Calculated properties

TPSSh predicts that Sn at the Ge position (SnGe) in monoclinic Cs2GeSb2 (C2/c) (1/6 substitution) has a calculated largest energy gap near the Fermi level of 1.083 eV and a calculated energy gap between occupied and unoccupied states of 1.083 eV. Experiment gives undoped AgAlS2 (I-42d) a band gap of 3.13 eV (single crystal, room-temperature gap). r²SCAN gives C at the S position (CS) (4-fold site) in trigonal AgAlS2 (P3m1) (1/18 substitution) a calculated largest energy gap near the Fermi level of 1.192 eV and a calculated energy gap between occupied and unoccupied states of 0.000 eV.